DFT results

We ran optB88-vdW on MnFeCoIn (#216) and found that its density of states within about 0.2 eV of the Fermi level is 1.371 states/eV per atom, its mean Fermi velocity is 1.670 10⁵ m/s, its spin polarisation near the Fermi level is -31.10 % and its largest spin moment on one atom is 2.658 μB. We ran PBE on chalcopyrite magnesium silicon nitride (#122) (+0.5% uniaxial strain parallel to [001]) and found that its hole mass (harmonic mean over directions) is 1.468 m_e. When NaCu7O4 (#12) (applied [010]–[001] shear of +1.5%) is calculated with PBE (remark: doubtful), the hole mass (harmonic mean over directions) is 1.126 m_e. When Ag (Fm-3m) is calculated with r2SCAN, the density of states at the Fermi level is 0.252 states/eV per atom and the mean Fermi velocity is 15.00 10⁵ m/s. When EuZn3 (#225) is calculated with PBEsol, the density is 7.956 g/cm³, the mean distance to the nearest neighbour is 2.868 Å, the lattice constant a is 6.624 Å and the mean distance from the Zn site to its 8 nearest neighbours is 2.868 Å. When zirconium mononitride (#194) (initial structure: NiAs type) is calculated with PBE, the density of states within about 0.4 eV of the Fermi level is 0.364 states/eV per atom. When Fe4Co3 (#146) (at 5 GPa) is calculated with SevenNet-l3i5 (machine-learned potential), the volume is 11.3 Å³/atom. When Zn5S4Te (#119) (biaxially strained by -1.5% in the (001) plane) is calculated with SevenNet-l3i5 (machine-learned potential), the volume is 21.7 Å³/atom. When Ga2InBN4 (#187) is calculated with rev-vdW-DF2, the energy of formation is 0.47 eV/atom. When Sc3TiO6 (#189) is calculated with HSEsol, the largest spin moment on one atom is 0.642 μB. When Pb2ZrNbO6 (#123) (biaxially strained by +1% in the (001) plane) is calculated with PBEsol, the density of states within about 0.2 eV of the Fermi level is 0.446 states/eV per atom, the energy relative to the unstrained cell is 2.969 meV/atom and the mean in-plane stress, positive in tension is 3.478 GPa. We ran TPSS on TiNiSi2 (#123) (+3% strain along [001], no Poisson relaxation) and found that its computed band gap is 0.00 eV. When SiO2 (P6222) (-0.5% uniaxial strain along [0001]) is calculated with Vashishta (force field), the energy relative to the unstrained cell is 0.069 meV/atom and the uniaxial stress, positive in tension is -0.273 GPa. When rhombohedral tungsten disulphide (biaxially strained by -1.5% in the (0001) plane) is calculated with PBE, the computed smallest direct gap is 2.154 eV. Experimentally, unstrained WS2 (3R, R3m) has a smallest direct gap of 2.06 eV (77 K, A exciton transition energy, exciton binding not added). We ran r2SCAN on a 2D sheet of WMoSe4 and found that its computed band gap is 1.56 eV. We ran HSE06@PBE on Rb2SeBr6 (#225) and found that its computed band gap is 2.38 eV. We ran WC on TaNb3P4 (C2) (+2.25% uniaxial strain along [100]) and found that its energy relative to the unstrained cell is 9.188 meV/atom and its uniaxial stress, positive in tension is 8.296 GPa. We ran PBE on O3-NaScO2 (R-3m) (+1.5% biaxial strain in the (0001) plane) and found that its volume is 12.2 Å³/atom. Experiment gives unstrained NaScO2 (R-3m) a volume of 11.77 Å³/atom (diffraction). When Ga4Al2As5Sb (#6) is calculated with RPBE+D3, the hole mass (harmonic mean over directions) is 0.116 m_e. When Ta4PBr (#99) is calculated with PBE, the energy of formation is -0.27 eV/atom. When CdMgTe2 (#156) (biaxially strained by +1.6% in the (0001) plane) is calculated with PBEsol (remark: without LO-TO splitting), the top optical phonon is 238 cm-1. We ran GFN1-xTB (tight binding) on B5NP4 (#8) (-1% uniaxial strain parallel to [010]) and found that its hole mass (harmonic mean over directions) is 0.284 m_e, its energy relative to the unstrained cell is 1.128 meV/atom and its uniaxial stress, positive in tension is -3.484 GPa. When In2BP2As (#44) is calculated with PET-OMAD-S (machine-learned potential) (remark: without LO-TO splitting), the top optical phonon is 698 cm-1. We ran PBEsol+D3(BJ) on zinc-blende GaBi (F-43m) and found that its density of states within about 0.2 eV of the Fermi level is 0.083 states/eV per atom.